Computed values

Q: What does DFT (r2SCAN) give for SrLa2Ga2O7 (Ama2)?
A: The atomic volume is 12.7 Å³/atom.

Task: estimate the r2SCAN+rVV10 result for CdAl6As4Se4 (F-43m).
Answer: atomic volume 24.2 Å³/atom

Task: estimate the r2SCAN+rVV10 result for Cs2Mo6Te3Se3 (P-6).
Answer: atomic volume 27.5 Å³/atom

Q: What does DFT (r2SCAN) give for YAc8Sc7O24 (P-1)?
A: The atomic volume is 14.2 Å³/atom.

Q: What does DFT (r2SCAN) give for Ta26C27 (Fm-3m)?
A: The atomic volume is 11.3 Å³/atom.

When NiTiO3 (R-3) is measured, the volume is 10.08 Å³/atom (diffraction).
Task: estimate the r2SCAN+U result for NiTiO3 (R3c).
Answer: atomic volume 10.1 Å³/atom

Q: What does r2SCAN+rVV10 give for Sc2Cr3O12 (R-3)?
A: The atomic volume is 16.2 Å³/atom.

Measurements on WO3 (P21/c) find a volume of 13.24 Å³/atom (diffraction).
Q: What does hybrid DFT (HSE06) give for WO3 (Pnma)?
A: The atomic volume is 14.5 Å³/atom.

Task: estimate the DFT (r2SCAN) result for TiTaVO7 (P213).
Answer: atomic volume 16.9 Å³/atom

Q: What does r2SCAN+rVV10 give for CsLa8Au2Ge2As5Te2 (P-3m1)?
A: The atomic volume is 30.7 Å³/atom.

Q: What does DFT-PBEsol give for Ni6Sn2C (Fm-3m)?
A: The atomic volume is 11.8 Å³/atom.

Task: estimate the hybrid DFT (HSE06) result for Ga23SbB8N32 (P1).
Answer: atomic volume 10.5 Å³/atom

Q: What does DFT (r2SCAN) give for Fe4Ir3Al (P21/m)?
A: The atomic volume is 13.1 Å³/atom.

Q: What does DFT (r2SCAN) give for Th2Ge2SiTe (Cmm2)?
A: The atomic volume is 24.8 Å³/atom.

Q: What does DFT (LDA) give for NiCu2Sn3 (P63/mmc)?
A: The atomic volume is 17.1 Å³/atom.

Q: What does DFT (r2SCAN) give for In2Si5N8 (Pmn21)?
A: The atomic volume is 12.2 Å³/atom.

Task: estimate the r2SCAN+rVV10 result for IrSbPS4Cl3 (P-1).
Answer: atomic volume 25.5 Å³/atom

Task: estimate the DFT (r2SCAN) result for BeB10C4 (C2).
Answer: atomic volume 7.0 Å³/atom

Q: What does r2SCAN+rVV10 give for Cs2SnTe4 (P-1)?
A: The atomic volume is 44.4 Å³/atom.

Q: What does r2SCAN+U give for Ni7Ti9O24 (P1)?
A: The atomic volume is 10.2 Å³/atom.

Task: estimate the r2SCAN+rVV10 result for LiTiIrSn (F-43m).
Answer: atomic volume 15.3 Å³/atom

Q: What does DFT (r2SCAN) give for Mg2VO3 (I4/mmm)?
A: The atomic volume is 9.6 Å³/atom.

Task: estimate the DFT (r2SCAN) result for Ti3SiO (Cmcm).
Answer: atomic volume 13.0 Å³/atom

Task: estimate the DFT (r2SCAN) result for Na2Zn3Sn2S8 (P-4).
Answer: atomic volume 23.6 Å³/atom

Q: What does r2SCAN+rVV10 give for CdInSbTe (Pmn21)?
A: The atomic volume is 34.6 Å³/atom.

Task: estimate the DFT (r2SCAN) result for ZrPb2 (I4/mcm).
Answer: atomic volume 28.3 Å³/atom

When Ca2Fe2O5 (Pnma) is measured, the volume is 12.40 Å³/atom (diffraction).
Q: What does r2SCAN+U give for Ca2Fe2O5 (Pbam)?
A: The atomic volume is 11.9 Å³/atom.

Task: estimate the DFT (r2SCAN) result for LaY2In3O9 (P63cm).
Answer: atomic volume 14.5 Å³/atom

Task: estimate the r2SCAN+U result for AuTa16Mo7O48 (P-1).
Answer: atomic volume 12.0 Å³/atom

Q: What does r2SCAN+U give for K3Ni2TaO6 (C2/m)?
A: The atomic volume is 12.7 Å³/atom.

Q: What does r2SCAN+rVV10 give for TbEr3Br6 (P2/m)?
A: The atomic volume is 30.4 Å³/atom.

Task: estimate the DFT (r2SCAN) result for RbBa2TaNb2O10 (Cmcm).
Answer: atomic volume 15.9 Å³/atom